- CaCr2O4 (Pnma): r2SCAN shear modulus μ 114 GPa, elastic modulus 287 GPa
- monoclinic Ag1 Cs1 Se2 Te1 (C2/m): r2SCAN+rVV10 shear modulus μ 10 GPa, elastic modulus 26 GPa
- L21 LaCu2In: r2SCAN shear modulus μ 24 GPa, elastic modulus 65 GPa
- RbBa4Nb13O22 (I4mm): r2SCAN shear modulus μ 91 GPa, elastic modulus 229 GPa
- Ba4NiO5 (Immm): r2SCAN shear modulus μ 43 GPa, elastic modulus 110 GPa
- monoclinic Bi6 Cl5 Cu1 Hf6 S19 (P21/m): r2SCAN+rVV10 shear modulus μ 18 GPa, elastic modulus 46 GPa
- TlSrVO5 (C2/c): r2SCAN shear modulus μ 27 GPa, elastic modulus 74 GPa
- monoclinic Hf1 La2 N3 (C2/m): r2SCAN shear modulus μ 92 GPa, elastic modulus 232 GPa
- monoclinic Ge4 Lu7 O20 Tl1 (Pc): r2SCAN shear modulus μ 48 GPa, elastic modulus 125 GPa
- triclinic C1 Co7 Cs15 K1 Li16 O32 (P1): r2SCAN+U shear modulus μ 20 GPa, elastic modulus 52 GPa
- WBTe3 (P-3m1): r2SCAN+D4 shear modulus μ 29 GPa, elastic modulus 70 GPa
- hexagonal Nb14 O28 Sr5 (P-6): r2SCAN shear modulus μ 52 GPa, elastic modulus 134 GPa
- delafossite CuAlO2 (R-3m): r2SCAN+U shear modulus μ 83 GPa, elastic modulus 217 GPa
- monoclinic Bi2 F24 O8 Sn1 Zn13 (P2/m): r2SCAN+rVV10 shear modulus μ 44 GPa, elastic modulus 118 GPa
- MoTe2OF5 (P-1): r2SCAN+rVV10 shear modulus μ 6 GPa, elastic modulus 15 GPa
- monoclinic B1 Fe1 Si1 (C2/m): r2SCAN shear modulus μ 156 GPa, elastic modulus 376 GPa
- triclinic beryllium silicate (P-1): r2SCAN shear modulus μ 101 GPa, elastic modulus 257 GPa; vs lab value: Be2SiO4 (R-3): shear modulus 98.9 GPa (isotropic average of measured elastic constants)
- Ni2Pd4AgAu3 (P4mm): r2SCAN+rVV10 shear modulus μ 49 GPa, elastic modulus 135 GPa
- monoclinic vanadium monoxide (C2/m): r2SCAN+U shear modulus μ 109 GPa, elastic modulus 270 GPa
- hexagonal Mo2 N10 Rb1 Ta7 (P-6m2): r2SCAN+rVV10 shear modulus μ 190 GPa, elastic modulus 471 GPa
- NdCoSi (I41md): r2SCAN+rVV10 shear modulus μ 45 GPa, elastic modulus 113 GPa
- Y2Ni12P7 (P-6): r2SCAN+rVV10 shear modulus μ 82 GPa, elastic modulus 215 GPa
- orthorhombic B1 C1 Ta1 W1 (Cmcm): PBEsol shear modulus μ 224 GPa, elastic modulus 553 GPa
- orthorhombic La1 O9 Ta3 (Pnma): r2SCAN shear modulus μ 104 GPa, elastic modulus 263 GPa